Computed values

cubic As₄O₆ was studied in r²SCAN+rVV10, where its mean atomic volume equals 16 A^3/atom. Measurements on As4O6 (Fd-3m) find a volume of 16.97 Å³/atom (295 K, diffraction).
Within r2SCAN, La₂O₂S (Amm2) is found to have a mean atomic volume of 21 A^3/atom. As measured, La2O2S (P-3m1) has a volume of 19.70 Å³/atom (diffraction).
Cr₄Ti₅GeO₁₈ (P1) was studied in HSEsol, where its mean atomic volume equals 10 A^3/atom.
Within r2SCAN, Sr3Cd3Sb4 (I-43d) is found to have a mean atomic volume of 30 A^3/atom.
Within r2SCAN, Tc₃Ge (P6₃/mmc) is found to have a mean atomic volume of 14 A^3/atom.
Na₃(CN₂)(N₃) (Pm-3m) was studied in r2SCAN, where its mean atomic volume equals 14 A^3/atom.
Within r²SCAN+rVV10, TlIn₄S₅Br (Pmn2₁) is found to have a mean atomic volume of 24 A^3/atom.
Within r2SCAN, V₂ReH (I-4m2) is found to have a mean atomic volume of 11 A^3/atom.
CuPN2 (I-42d) was studied in r2SCAN, where its mean atomic volume equals 10 A^3/atom.
Tl2CaSiO4 (C2221) was studied in r²SCAN+rVV10, where its mean atomic volume equals 18 A^3/atom.
Within r2SCAN, Fe₃GaSn₂ (P6/mmm) is found to have a mean atomic volume of 17 A^3/atom.
Within r2SCAN, LiScPt (F-43m) is found to have a mean atomic volume of 20 A^3/atom.
Within r2SCAN, RuOsB₂ (P-6m2) is found to have a mean atomic volume of 10 A^3/atom.
Within r²SCAN+rVV10, Cs₂Cd₂Te₃ (P2₁2₁2₁) is found to have a mean atomic volume of 41 A^3/atom.
Li3Ti2V3FeCo4Ge5 (Imm2) was studied in r²SCAN+rVV10, where its mean atomic volume equals 12 A^3/atom.
KBa₇Fe₂Ti₃Nb₃O₂₄ (P3m1) was studied in r²SCAN+U, where its mean atomic volume equals 13 A^3/atom.
Within r²SCAN+rVV10, K₂PdP₂ (Cmcm) is found to have a mean atomic volume of 26 A^3/atom. Experimentally, it has a volume of 26.05 Å³/atom (diffraction).
Within r2SCAN, Sc₂TcAl (Fm-3m) is found to have a mean atomic volume of 18 A^3/atom.
Within B3LYP, Ti₃SnO₈ (P2/m) is found to have a mean atomic volume of 12 A^3/atom.
Zr₃Sn (Pm-3m) was studied in r²SCAN+rVV10, where its mean atomic volume equals 22 A^3/atom. In the lab, Zr3Sn (Pm-3n) shows a volume of 22.31 Å³/atom (diffraction).
Within vdW-DF3-opt2, Mg3B4H2 (P-3m1) is found to have a mean atomic volume of 10 A^3/atom.
Within r2SCAN, CaNiCuP₂ (I-4m2) is found to have a mean atomic volume of 15 A^3/atom.
Within r2SCAN, KAsP₂O₇ (P2₁/c) is found to have a mean atomic volume of 15 A^3/atom.
Within r2SCAN, Y2InN3 (Immm) is found to have a mean atomic volume of 14 A^3/atom.
TlPuO₄ (P2₁/c) was studied in r2SCAN, where its mean atomic volume equals 17 A^3/atom.
Mg₄B₆O₁₂Te (I-43m) was studied in r2SCAN, where its mean atomic volume equals 10 A^3/atom.
Within HSE06+D3, WBSe3 (P-3m1) is found to have a mean atomic volume of 17 A^3/atom.
Sc4Zr3O12 (P-1) was studied in r2SCAN, where its mean atomic volume equals 12 A^3/atom.
HfTi₂B₆ (P6/mmm) was studied in r²SCAN+rVV10, where its mean atomic volume equals 9 A^3/atom.
ScC₆As (P6₃mc) was studied in r2SCAN, where its mean atomic volume equals 19 A^3/atom.
Zn₅Ga₁₂O₂N₁₄ (Imm2) was studied in r2SCAN, where its mean atomic volume equals 13 A^3/atom.
ScNb₂C₂N (I4/mmm) was studied in r2SCAN, where its mean atomic volume equals 11 A^3/atom.